DFT results

r²SCAN run on tetragonal Ir6RuTi (space group P4/mmm) finished: mean atomic volume = 14 Å3/atom
r2SCAN+rVV10 run on monoclinic C8H10Br2 (space group C2/c) finished: mean atomic volume = 10 Å3/atom; vs observed: volume = 11.16 Å³/atom (298 K, diffraction)
r²SCAN run on orthorhombic PdBi2O4 (space group Pbca) finished: mean atomic volume = 15 Å3/atom; vs observed: PdBi2O4 (I4cm): volume = 15.69 Å³/atom (diffraction)
r²SCAN run on NbCu3Zn2 (space group P4/mmm) finished: mean atomic volume = 13 Å3/atom
r²SCAN run on orthorhombic GaBiCaB2O7 (space group Cmm2) finished: mean atomic volume = 11 Å3/atom
r²SCAN run on tetragonal Zn5Zr4Ca (space group P4/mmm) finished: mean atomic volume = 19 Å3/atom
r2SCAN+rVV10 run on trigonal ZrLiKCl6 (space group P-31c) finished: mean atomic volume = 27 Å3/atom
r²SCAN run on Hf2Fe5B4 (space group Fmmm) finished: mean atomic volume = 11 Å3/atom